Calculations on BaAgZn2 in R3m with PET-OMAD-S (machine-learned potential) yield an atomic volume of 24.6 Å3/atom.
With HSE, we obtain for rhombohedral PbSi$_8$C in R3m, no. 160 a calculated energy band gap of 0.00 eV.
With GGA-PBEsol, we obtain for tetragonal AuAlS$_2$ in I-42d, no. 122 a calculated direct band gap of 0.719 eV.
Measurements on unstrained Al2O3 (C2/m) find a volume of 9.37 Å³/atom (diffraction). Calculations on θ-Al$_2$O$_3$ (-2% biaxial strain in the (001) plane) with LDA yield an atomic volume of 9.0 Å3/atom.
With r²SCAN, we obtain for CdAl4As4S in R3m a calculated direct band gap of 2.053 eV.
With AM05, we obtain for Nb4Ti3Mo2 in P-3m1 a density of states N(E) averaged over approximately E$_F$ ± 0.2 eV of 1.435 states/eV per atom.
When unstrained LaIrAs (I41md) is measured, the band gap is 0 eV (a metal, no gap). Calculations on tetragonal LaIrAs in I4$_1$md, no. 109 (+2% biaxial strain in the (100) plane) with HSE yield a calculated energy band gap of 0.00 eV.
With mBEEF, we obtain for K2Mg2PAs in P4mm an atomic volume of 25.8 Å3/atom.
With GGA-PBEsol, we obtain for MgZn2STeSe in C2, #5 an enthalpy of formation of -0.77 eV atom⁻¹.
Calculations on cubic K$_2$HfTeO$_6$ in Fm-3m, no. 225 (+2.4% uniaxial strain along [001], other dimensions held) with HSE06+BSE yield a binding energy of the lowest zero-momentum exciton of 0.635 eV and a n at 589 nm including e–h interaction of 2.046.
As measured, PtGe2 (Pnnm) has a volume of 17.39 Å³/atom (diffraction). Calculations on cubic PtGe$_2$ in Fm-3m, no. 225 with r²SCAN yield an atomic volume of 18.1 Å3/atom.
Calculations on tetragonal Ti$_3$Mo$_2$Pt in P4/mmm, no. 123 (at 2 GPa) with HISS yield a calculated energy band gap of 0.00 eV.
Calculations on monoclinic ordered La$_3$NSe$_{1.5}$S$_{0.5}$ in C2, no. 5 with HSE yield an enthalpy of formation of -1.89 eV atom⁻¹.
With HSE, we obtain for Tl2ZrBr6 in C2/m a unit cell dimension a of 13.18 Å, a unit cell dimension b of 7.594 Å, a c lattice constant of 7.805 Å, a mass density of 5.091 g/cm3, an average nearest-neighbour interatomic distance of 2.806 Å and a lattice angle β of the conventional cell of 125.1 degrees.
With GGA-PBEsol, we obtain for monoclinic Te$_2$AsPSe in C2/m, no. 12 (remark: doubtful: the gap is so narrow that the bands may be inverted) a harmonic mean of the directional hole effective masses of 0.250 m_e.
With r²SCAN, we obtain for Ti2NAs in P63/mmc a bulk resistivity at room temperature of 26.5 uOhm cm.
When MgSiO3 (phase not stated) is measured, the static permittivity is 6 (ceramic, at 1 MHz). Calculations on orthorhombic MgSiO$_3$ in Ibam, no. 72 with r²SCAN yield a total (electronic + ionic) dielectric constant of 4.4.
With PBE0, we obtain for cubic MgCuP in F-43m, no. 216 a calculated energy band gap of 2.27 eV.
With r2SCAN+rVV10, we obtain for tetragonal BaCo$_2$Sn$_2$ in I4/mmm, no. 139 an atomic volume of 23.2 Å3/atom.
Calculations on tetragonal ordered ZnCuAs$_{0.75}$P$_{0.25}$ in I4mm, no. 107 with vdW-DF3-opt2 yield an enthalpy of formation of 0.00 eV atom⁻¹.
Calculations on monoclinic Mg$_2$CdS$_3$ in Cc, no. 9 (on the lattice of Mg2ZnS3) with SCAN0 yield a calculated direct band gap of 4.940 eV.
With GGA-PBEsol, we obtain for SrNiSn3 in Fmm2 a density of states N(E) averaged over approximately E$_F$ ± 0.4 eV of 0.364 states/eV per atom.
With GGA-PBEsol, we obtain for monoclinic CaZrTi$_2$O$_7$ in C2, no. 5 a harmonic mean of the directional hole effective masses of 1.975 m_e, a shear modulus (VRH average) of 37.35 GPa, a Hill-averaged Young's modulus of 101.6 GPa, a Poisson's ratio (Hill) of 0.361 and a polycrystalline longitudinal elastic wave velocity v$_l$ of 6.823 km s⁻¹.
Calculations on cubic VNb in Fd-3m, no. 227 (on the lattice of TaNb) with LDA (remark: doubtful) yield a maximum local spin moment of 0.000 μ_B.
Calculations on tetragonal FeCu$_4$S$_4$ in I-42m, no. 121 (+3% uniaxial strain along [001]) with r²SCAN yield a net magnetic moment μ of 0.44 μB/atom.
With BLYP+SOC, we obtain for tetragonal CuIn$_2$PSe$_2$ in I-4m2, no. 119 an atomic volume of 27.5 Å3/atom.
With GGA-PBEsol, we obtain for rhombohedral Sc$_2$In$_2$YN$_5$ in R3m, no. 160 a harmonic mean of the directional hole effective masses of 0.409 m_e, a shear modulus (VRH average) of 107.1 GPa, a Hill-averaged Young's modulus of 270.2 GPa, an elastic stiffness constant C$_{11}$ of 364.6 GPa and an elastic stiffness constant C$_{12}$ of 112.8 GPa.
With r²SCAN, we obtain for hexagonal Ba$_2$CuZnSn$_2$ in P-6m2, no. 187 a bulk resistivity at room temperature of 32.3 uOhm cm.
With GGA-PBEsol, we obtain for cubic Sc$_3$Zr in Pm-3m, no. 221 an enthalpy of formation of 0.03 eV atom⁻¹.
Calculations on Ca3Al2As4 in C2/c (-1.2% biaxial strain in the (010) plane) with HSE (remark: without LO-TO splitting) yield an ω$_{max}$(Γ) of 377 cm^-1.
With OFR2, we obtain for tetragonal Sc$_2$FePd in P4/mmm, no. 123 an atomic volume of 16.0 Å3/atom.
Calculations on Ni3Sn-type LaAl3 in P63/mmc with optB86b-vdW (remark: doubtful) yield a density of states N(E) averaged over approximately E$_F$ ± 0.2 eV of 0.319 states/eV per atom.